AM05 predicts that TiZnCu2S4 [I-42m, #121] has a volume per atom of 18.7 Å³ per atom.
MACE-MPA-0 (machine-learned potential) predicts that GdSc$_4$ [I4/mmm] (remark: not the ground state) has a volume per atom of 26.2 Å³ per atom.
TM predicts that Al$_6$PAs$_5$ [P-4m2] has a volume per atom of 22.2 Å³ per atom.
DFT (PBEsol) gives LiCaYF$_6$ [P3] a volume per atom of 11.3 Å³ per atom.
EAM (force field) gives CoNiAgCu [Pmm2] a volume per atom of 13.1 Å³ per atom.
HISS gives L12 Ni$_3$Fe a volume per atom of 11.2 Å³ per atom. Measurements on it find a volume of 11.14 Å³/atom (diffraction).
optB88-vdW predicts that ZrIrCu [Cmcm] has a volume per atom of 16.6 Å³ per atom.
DFT (PBEsol) predicts that CuAu-ordered silver indium sulfide has a volume per atom of 23.8 Å³ per atom. Measurements on AgInS2 (R-3m) find a volume of 19.76 Å³/atom (diffraction).
r2SCAN meta-GGA gives W3Te4 [P63/m] a volume per atom of 24.5 Å³ per atom.
DFT-LDA gives HfSnO$_4$ [Cmmm] (at a pressure of 2.5 GPa) a volume per atom of 11.9 Å³ per atom.
vdW-DF2 predicts that lithium fluoride [I4/mmm] has a volume per atom of 11.0 Å³ per atom. In the lab, LiF (Fm-3m) shows a volume of 8.17 Å³/atom (diffraction).
HSE06 hybrid DFT predicts that Sc2HfAg [P4/mmm] has a volume per atom of 21.9 Å³ per atom.
r2SCAN meta-GGA predicts that FrRbAg$_2$Se$_2$ [C2/m] has a volume per atom of 31.7 Å³ per atom.
TPSS gives rhombohedral barium titanate ((11-20) in-plane biaxial strain of -0.8%) a volume per atom of 12.7 Å³ per atom. When unstrained BaTiO3 (R3m) is measured, the volume is 12.83 Å³/atom (diffraction).
WC predicts that K$_2$AgSb [Cmcm] (-0.75% uniaxial deformation along [100]) has a volume per atom of 32.9 Å³ per atom. When unstrained K2AgSb (C2221) is measured, the volume is 33.97 Å³/atom (diffraction).
r2SCAN meta-GGA gives Bi2AlIn4Sb3 [P1, #1] a volume per atom of 35.2 Å³ per atom.